Simulation summary

When Al (aluminium) (P = 12 GPa) is calculated with GGA-PBEsol, the DOS near EF (about ±0.2 eV) is 0.355 states/eV per atom, the avg. Fermi velocity vF is 14.62 10⁵ m/s, the free-carrier plasma energy averaged over all directions is 12.35 eV and the orientation-averaged ρλ product is 5.148 10⁻¹⁶ Ω m². When Al (Fm-3m) at ambient pressure is measured, the plasma energy is 14.8 eV and the product of resistivity and mean free path is 7.6 10⁻¹⁶ Ω m² (single crystal, by Fuchs' model, residual resistivity against thickness).

We ran PET-OMAD-S (machine-learned potential) on 3C-SiC (F-43m) (+3.6% shear strain between [001] and [110]) and found that its Tr(κL)/3 at 300 K is 467.7 W/(m K) and its mean phonon thermal conductivity κph at 300 K, excluding phonon-isotope scattering is 544.6 W/(m K). When unstrained SiC (β, F-43m) is measured, the thermal conductivity is 4.9 W/(cm K).

We ran GGA-PBEsol on body-centered tetragonal indium metal (+1% [100] uniaxial strain) and found that its V/N is 25.6 A^3/atom. Measurements on unstrained In (I4/mmm) find a volume of 26.02 Å³/atom (diffraction).

We ran GGA-PBEsol on PbF2 (Fm-3m) and found that its G_VRH is 24.18 GPa, its VRH-averaged elastic modulus E is 65.64 GPa, its elastic modulus C11 is 113.0 GPa, its elastic modulus C12 is 58.70 GPa and its elastic modulus C44 is 22.37 GPa. When it is measured, the shear modulus is 22.97 GPa (fluorite, single crystal, 300 K, Hill average of single-crystal constants, ultrasonic pulse), the Young's modulus is 60.6 GPa (β), the C11 is 88.8 GPa (cubic, single crystal, 300 K), the C12 is 46 GPa (cubic) and the C44 is 24.54 GPa (cubic, single crystal, 300 K).

When hexagonal zinc monosulfide (-3% biaxial strain parallel to (112̄0), zero out-of-plane strain) is calculated with r²SCAN, the calculated min. direct gap is 3.171 eV. As measured, unstrained ZnS (2H, P63mc) has a band gap of 3.91 eV (2 K, gap at Gamma).

When AuBr (aurous bromide) (Cmcm) is calculated with LDA (VWN), the DOS near EF (about ±0.2 eV) is 0.214 states/eV per atom and the avg. Fermi velocity vF is 3.718 10⁵ m/s.

When ZnGa₂Se₄ (zinc selenogallate) (I4̄) (lattice fixed to that of ZnIn₂Se₄) is calculated with GGA-PBEsol, the nearest-neighbor distance averaged over all atoms is 2.478 Å and the average of the 4 shortest interatomic distances from the Ga site is 2.472 Å.

We ran GGA-PBEsol on TiCuAl₂ (P4/mmm) and found that its elastic modulus C13 is 89.26 GPa, its elastic modulus C33 is 191.4 GPa, its elastic modulus C44 is 102.9 GPa, its free-carrier plasma energy averaged over all directions is 4.556 eV, its bare in-plane plasma frequency ωp,ab is 4.261 eV and its intraband plasma frequency ωp (E ∥ c) is 5.097 eV.

When rock-salt MgS (Fm-3m) is calculated with GGA-PBE, the G_VRH is 52.25 GPa, the VRH-averaged elastic modulus E is 127.2 GPa, the elastic modulus C11 is 140.7 GPa, the elastic modulus C12 is 41.87 GPa and the elastic modulus C44 is 54.23 GPa.

When CaO (burnt lime) is calculated with PET-OMAD-S (machine-learned potential), the G_VRH is 76.16 GPa, the VRH-averaged elastic modulus E is 185.6 GPa, the elastic modulus C11 is 217.8 GPa, the elastic modulus C12 is 55.89 GPa, the elastic modulus C44 is 73.12 GPa and the Poisson's ratio (Voigt–Reuss–Hill average) is 0.218. When CaO (Fm-3m) is measured, the shear modulus is 81.2 GPa (cubic), the Young's modulus is 181 GPa (polycrystal, 273 K), the C11 is 224 GPa (cubic), the C12 is 59 GPa (NaCl type, single crystal, 298 K, adiabatic), the C44 is 80.32 GPa (rock salt, 298 K, sound velocities) and the Poisson's ratio is 0.22 (polycrystal, 273 K).

When LiF (lithium fluoride) is calculated with GLLB-SC, the calculated min. direct gap is 14.99 eV. When it is measured, the band gap is 13.6 eV (direct).

When half-Heusler TiPtGe (P = 3 GPa) is calculated with PET-OMAD-S (machine-learned potential), the G_VRH is 60.40 GPa, the VRH-averaged elastic modulus E is 162.2 GPa, the elastic modulus C11 is 224.1 GPa, the elastic modulus C12 is 145.2 GPa, the elastic modulus C44 is 80.38 GPa and the Poisson's ratio (Voigt–Reuss–Hill average) is 0.342.